DFT results

Within r2SCAN, the (111) surface of vacancy-ordered double perovskite Cs2SnBr6 (Fm-3m) (18.7 Å film) is found to have a computed band gap of 1.95 eV.
Within PBEsol+DMFT, N_{B} in hexagonal ruthenium monoboride (RuB) (P-6m2, #187) (25% N) is found to have a largest lasting moment of a d shell in the paramagnet of 0.063 μB and a largest instantaneous moment of a d shell of 1.567 μB.
The (110) facet of tetragonal Zr5Ti4Ir4 (I4/m, #87) (14.9 Å film) was studied in LDA (remark: doubtful: it includes the strain energy of another functional's geometry), where its surface energy equals 2.59 J/m².
tetragonal MgCdSn2F12 (I4/mmm, #139) was studied in r2SCAN, where its formation energy equals -2.65 eV per atom.
The (100) facet of monoclinic VAu (P21/m, #11) (5.5 Å film) was studied in HISS (remark: doubtful: it includes the strain energy of another functional's geometry), where its surface energy equals 1.34 J/m².
Within PET-OMat-S (machine-learned potential), Fe_{Pd} in tetragonal CoPdZn6 (P4/mmm, #123) (1 in 4) is found to have a substitution energy of 1.28 eV.
Within PBEsol, tetragonal Co2Pt3Cu (P4/mmm, #123) is found to have a bulk modulus of 242 GPa.
Within PBEsol, the (100) facet of orthorhombic InNiO3 (Pnma, #62) (10.6 Å film) (remark: doubtful) is found to have a work function of 5.86 eV.
tetragonal Ga7FeN (I4mm, #107) was studied in r2SCAN (remark: doubtful: it includes the strain energy of another functional's geometry), where its energy of mixing from Fe8N and Ga8N in the I4/mmm structure equals 53.95 meV/atom.
Zn_{Ag} in rhombohedral AgCu6 (R-3, #148) (1 in 4) was studied in r2SCAN, where its lattice constant a equals 6.832 Å, its lattice constant c equals 6.321 Å, its mean distance from the doped site to its 12 nearest neighbours equals 2.569 Å and its change in volume per atom equals -1.157 %.
Within HSE06, the (110) surface of Hf2VZn (P4/mmm) (20.8 Å film) is found to have a computed band gap of 0.00 eV.
Va_{O}⁰ (next to 1 Ge and 2 Sn) in tetragonal HfSn2GeO8 (P-4m2, #115) (24-atom cell) was studied in DD-r2SCANH, where its computed widest gap near the Fermi level equals 3.066 eV and its computed gap between filled and empty levels equals 3.066 eV.
Fe_{Ni} (next to 3 Al, 1 Cu, 4 Hf and 3 Ni) in trigonal Hf2Ni3CuAl2 (P3m1, #156) (16.7% Fe) was studied in HISS, where its density of states within about 0.4 eV of the Fermi level equals 0.271 states/eV per atom.
Po_{Te} (site 2 of 2) in monoclinic Sn6S2SeTe3 (C2/m, #12) (1 in 9) was studied in r2SCAN (remark: doubtful: the cell's symmetry or starting geometry may have kept it from a lower structure), where its lattice constant a equals 7.539 Å, its lattice constant b equals 13.01 Å, its lattice constant c equals 7.479 Å, its mean distance from the doped site to its 6 nearest neighbours equals 3.201 Å and its change in volume per atom equals 0.325 %.
Within r2SCAN0, monoclinic barium indate (Ba2In2O5) (C2/m, #12) is found to have a computed band gap of 4.23 eV. Experiment gives Ba2In2O5 (Ima2) an optical gap of 2.94 eV (at an unstated temperature, by diffuse reflectance spectroscopy, on a polycrystal).
The (001) facet of tetragonal Zr2O (P42/mnm, #136) (4.9 Å film) was studied in PBEsol, where its surface energy equals 1.86 J/m².